Simulation summary

Q: What does BEEF-vdW give for Ca2In (No. 139)?
A: The V/N is 34.3 Å3/atom.
In the lab, Ca2In (Pnma) shows a volume of 32.53 Å³/atom (diffraction).

Task: estimate the PET-OMat-S (machine-learned potential) result for iron distannide (FeSn2) (No. 140) (-1.6% biaxial strain parallel to (001)).
Answer: V/N 18.7 Å3/atom
Experiment gives unstrained FeSn2 (I4/mcm) a volume of 18.92 Å³/atom (295 K, diffraction).